Simulation summary

[PET-OMAD-S (machine-learned potential)] AgAuCuSn intermetallic (space group P3m1): enthalpy of formation = 0.06 eV atom⁻¹
[LDA] InTe (space group F-43m): enthalpy of formation = -0.01 eV atom⁻¹; vs measured: InTe (I4/mcm): formation enthalpy -71.2 kJ/mol (298.15 K, direct synthesis in a calorimetric bomb)
[PBE+U] cesium sodium gadolinium fluoride (Cs2NaGdF6) (space group Fm-3m): enthalpy of formation = -3.58 eV atom⁻¹
[LDA] tin molybdenum selenide (SnMoSe4) (space group P2/m) (remark: doubtful: it includes the strain energy of another functional's geometry): enthalpy of formation = -0.32 eV atom⁻¹
[SevenNet-0 (machine-learned potential)] lanthanum gadolinium copper oxide (LaGdCu2O4) (space group C2/m): enthalpy of formation = -2.37 eV atom⁻¹
[PBEsol] calcium scandium zirconium oxide (CaSc2ZrO6) (space group P2_1/c): enthalpy of formation = -3.33 eV atom⁻¹
[LAK] TiRh3 (space group Pm-3m): enthalpy of formation = -0.62 eV atom⁻¹
[PET-MAD-S 1.6 (machine-learned potential)] B4PAsSb2 (space group P3m1): enthalpy of formation = 0.13 eV atom⁻¹
[PBE] cobalt platinum silicide (Co3PtSi8) (space group Cmmm) (remark: doubtful: it includes the strain energy of another functional's geometry): enthalpy of formation = -0.44 eV atom⁻¹
[PBE] Ga3Al3NAs5 (space group Pmm2): enthalpy of formation = -0.29 eV atom⁻¹
[PBE] B2NP (space group Cm): enthalpy of formation = -0.28 eV atom⁻¹
[PBEsol+D3] sodium indium oxide (NaInO2) (space group P4mm) (remark: doubtful: it includes the strain energy of another functional's geometry): enthalpy of formation = -1.28 eV atom⁻¹
[LDA] aluminum nitride (AlN) (space group P-6m2): enthalpy of formation = -1.20 eV atom⁻¹; vs measured: AlN (hexagonal, P63mc): formation enthalpy -318 kJ/mol (298 K)
[r2SCAN] cesium copper molybdenum sulfide (CsCuMoS4) (space group F-43m): enthalpy of formation = -0.72 eV atom⁻¹
[LDA] CdMg3S3Se (space group P3m1) (remark: doubtful: it includes the strain energy of another functional's geometry): enthalpy of formation = -1.24 eV atom⁻¹
[PBEsol] SrHfCu10 intermetallic (space group P6/mmm): enthalpy of formation = -0.01 eV atom⁻¹
[optB88-vdW] tungsten zirconium telluride (WZrTe4) (space group P-6m2): enthalpy of formation = -0.43 eV atom⁻¹
[WC] Au2Ta2P3Cl3 (space group Amm2): enthalpy of formation = -0.48 eV atom⁻¹
[LDA] gallium vanadium oxide (GaVO4) (space group Cmmm) (remark: doubtful: it includes the strain energy of another functional's geometry): enthalpy of formation = -2.32 eV atom⁻¹
[r2SCAN] tantalum silicide (TaSi2) (space group P6/mmm): enthalpy of formation = 0.07 eV atom⁻¹; vs measured: TaSi2 (P6222): formation enthalpy -27.9 kcal/mol (298 K)
[r2SCAN] TiV4Si3 (space group I4/mcm): enthalpy of formation = -0.59 eV atom⁻¹
[PBE] vanadium iron silicide (V3Fe2Si3) (space group Cmcm): enthalpy of formation = -0.41 eV atom⁻¹
[PET-OMat-S (machine-learned potential)] Fe4Co3Pt intermetallic (space group Im-3m): enthalpy of formation = -0.03 eV atom⁻¹
[PBEsol] Pb2GeSi (space group R3m): enthalpy of formation = 0.35 eV atom⁻¹
[PBEsol] Ti4In2CO (space group P-3m1): enthalpy of formation = -1.10 eV atom⁻¹
[LAK] Zr3Ti3In2C2 (space group P4mm) (remark: doubtful: it includes the strain energy of another functional's geometry): enthalpy of formation = -0.55 eV atom⁻¹
[vdW-DF-C09] WSTe (space group R3m), R3m site ordering, fraction of unlike pairs = 55% (remark: doubtful: it includes the strain energy of another functional's geometry): enthalpy of formation = -0.48 eV atom⁻¹
[MACE-MPA-0 (machine-learned potential)] SiGe9 (space group R3m): enthalpy of formation = 0.01 eV atom⁻¹
[SevenNet-l3i5 (machine-learned potential)] In2Ga2As3Sb (space group R3m): enthalpy of formation = -0.21 eV atom⁻¹
[r2SCAN] BaSrHfPbO6 (space group F-43m): enthalpy of formation = -2.75 eV atom⁻¹
[PBE] HgPbSSe (space group Pmm2): enthalpy of formation = -0.24 eV atom⁻¹
[LDA] Zn4GeSiO8 (space group P3m1) (remark: doubtful: it includes the strain energy of another functional's geometry): enthalpy of formation = -1.92 eV atom⁻¹